Computed values

When Al2ScYN4 in C2/m (biaxially strained by +2.4% in the (010) plane) is calculated with mBEEF, the theoretical lowest direct band-gap energy E_dir is 1.961 eV.
As measured, BaZr0.5Sn0.5O3 (alloy, Pm-3m) at ambient pressure has a band gap of 4.2 eV (UV-vis diffuse reflectance at room temperature). We ran HISS on SnZrBa2O6 in Fm-3m (under 3 GPa) and found that its theoretical lowest direct band-gap energy E_dir is 7.116 eV.
When zinc silicon nitride in R3m (under 15 GPa) is calculated with vdW-DF2, the theoretical lowest direct band-gap energy E_dir is 1.565 eV.
When VS2IBr in P-1 is calculated with vdW-DF3-opt2, the theoretical lowest direct band-gap energy E_dir is 0.760 eV.
When TlCs3F4 in R3m is calculated with HSE06, the theoretical lowest direct band-gap energy E_dir is 5.800 eV.
We ran AK13 on In6GaP4As3 in R3m and found that its theoretical lowest direct band-gap energy E_dir is 0.905 eV.
We ran HSE06 on CuLi4AsBrCl in Imm2 and found that its theoretical lowest direct band-gap energy E_dir is 1.998 eV.
When BaLi2SbP in I4mm is calculated with MS-PBEl, the theoretical lowest direct band-gap energy E_dir is 0.623 eV.
We ran HSE06+D3 on PtN2O2 in R-3m (biaxially strained by +4.5% in the (0001) plane) and found that its theoretical lowest direct band-gap energy E_dir is 3.428 eV, its E(ε) − E(0) is 44.00 meV/atom and its mean in-plane stress (negative in compression) is 11.08 GPa.
In experiments on GaPO4 (P3121), the band gap is 7.1 eV. When CrVO4-type gallium phosphate in Cmcm is calculated with HSE06, the theoretical lowest direct band-gap energy E_dir is 5.573 eV.
When BiIrZr in F-43m (lattice fixed to that of ZrIrSb) is calculated with HSE06, the theoretical lowest direct band-gap energy E_dir is 1.405 eV.
We ran DD-RSH-CAM on Al2BP3 in P3m1 and found that its theoretical lowest direct band-gap energy E_dir is 2.023 eV.